Simulation summary

trigonal Al2InSb3 (space group P3m1) by rev-vdW-DF2 => theoretical minimum direct energy gap 0.514 eV
half-Heusler CoTiSb by WC => theoretical minimum direct energy gap 1.760 eV
rock-salt LiCl (space group Fm-3m), +1.6% uniaxial strain along [001] by HSE06@PBE => theoretical minimum direct energy gap 7.789 eV; vs measured: unstrained LiCl (Fm-3m): band gap 9.5 eV (approximate, exciton absorption not clearly separated, optical absorption)
rhombohedral ordered PbZr0.5Hf0.5O3 (space group R3m), +1.6% uniaxial deformation along [0001], cell otherwise fixed by WC => theoretical minimum direct energy gap 3.023 eV
NaZnCO3F (space group P-6m2) by HSE06@PBE => theoretical minimum direct energy gap 3.899 eV
cubic perovskite AlYO3 by HSE06@PBE => theoretical minimum direct energy gap 5.377 eV
cubic TiGe (space group F-43m), same cell size and shape as PbGe by PBEsol => theoretical minimum direct energy gap 0.423 eV
ZrGeSi2O8 (space group I-4), +1.5% biaxial strain in the (001) plane by HSE06@PBE => theoretical minimum direct energy gap 3.796 eV
BAs, sheet by PBE => theoretical minimum direct energy gap 0.756 eV
rhombohedral ordered LiTa0.5Nb0.5O3 (space group R-3), (0001) biaxial strain, ε = +2.4% by PBE => theoretical minimum direct energy gap 2.840 eV
monoclinic ordered MoSe0.75S1.25 (space group Cm) by HSE06@PBE => theoretical minimum direct energy gap 1.799 eV
hexagonal ordered In0.5Ga0.5Se (space group P-6m2) by rSCAN => theoretical minimum direct energy gap 0.876 eV
LaBiSc2O6 (space group P3m1), on the lattice of LaYSc2O6 by PBEsol => theoretical minimum direct energy gap 2.036 eV
hexagonal AlN (space group P6_3/mmc) by HSE06+SOC => theoretical minimum direct energy gap 3.824 eV; vs measured: AlN (F-43m): smallest direct gap 5.93 eV (film, spectroscopic ellipsometry)
MoSSe, sheet by MS2 => theoretical minimum direct energy gap 1.509 eV
tetragonal Mg3F2Br4 (space group I4/mmm), (001) biaxial strain, ε = +2.4% by PBEsol => theoretical minimum direct energy gap 3.173 eV